First-principles data

BiFeO3 (R3c), -1% biaxial strain in the (0001) plane / HSEsol (remark: not the ground state) / highest spin moment of any atom 3.989 μ_B [observed: BiFeO3 (R3c): ordered moment = 3.9 μB (for Fe, give or take 0.2, including the spin that spreads onto neighbouring oxygen, at 5 K, by inelastic neutron scattering, on a single crystal)]
CoNi$_{3}$O$_{4}$ (Cmmm, No. 65), +3% uniaxial strain parallel to [001] / r2SCAN+rVV10 / highest spin moment of any atom 2.571 μ_B
Ni$_{4}$TiSiO$_{8}$ (F$\bar{4}$3m, No. 216) / r²SCAN / highest spin moment of any atom 1.670 μ_B
Li$_{3}$Fe$_{4}$SnO$_{8}$ (P$\bar{1}$, No. 2) / r²SCAN / highest spin moment of any atom 3.900 μ_B
Cs$_{4}$MnAs$_{2}$Cl$_{12}$ (R$\bar{3}$m, No. 166), +0.75% uniaxial strain parallel to [1$\bar{1}$00] / PBE / highest spin moment of any atom 4.658 μ_B
NaNiO$_{2}$ (Cmcm, No. 63), ↑↓↑↓ spin stacking of (110) planes / PBEsol / highest spin moment of any atom 0.672 μ_B / energy with respect to the ferromagnetically initialized state 15.06 meV per Ni atom [observed: NaNiO2 (monoclinic Jahn-Teller distorted layered structure, C2/m): ordered moment = 1 μB (powder, for Ni, neutron diffraction)]
LiCrS$_{2}$ (C2/m, No. 12), (001) plane strained biaxially by +0.8% / HSE06 / highest spin moment of any atom 2.983 μ_B [observed: unstrained LiCrS2 (P-3m1): ordered moment = 2.26 μB (for Cr, by neutron scattering)]
Cr$_{3}$Ir$_{20}$C$_{6}$ (Fm$\bar{3}$m, No. 225) / PBE / highest spin moment of any atom 2.550 μ_B
Cd$_{2}$MnO$_{4}$ (Fmmm, No. 69), at p = 7.5 GPa / r²SCAN / highest spin moment of any atom 2.664 μ_B
PbFe$_{2}$TiO$_{6}$ (R3, No. 146), (0001) plane strained biaxially by -0.5% / PBE+U / highest spin moment of any atom 4.108 μ_B
TiYSc$_{2}$O$_{6}$ (R32, No. 155), at p = 5 GPa / PBE / highest spin moment of any atom 0.861 μ_B
Li$_{4}$MnO$_{4}$ (Cmcm, No. 63) / r²SCAN / highest spin moment of any atom 2.720 μ_B
NaLi2V6O12 (P-3) / r²SCAN / highest spin moment of any atom 1.500 μ_B
SrMnO3 (P63/mmc), spins ferromagnetic / PBE+U / highest spin moment of any atom 2.848 μ_B [observed: SrMnO3 (cubic, Pm-3m): ordered moment = 2.6 μB (for Mn, 77 K)]
AgCrS$_{2}$ (R3m, No. 160) / r²SCAN / highest spin moment of any atom 2.763 μ_B [observed: ordered moment = 2.66 μB (for Cr, 1.5 K, neutron powder diffraction)]
Ba3NiP2O9 (P63/mmc) / PBE+U / highest spin moment of any atom 1.830 μ_B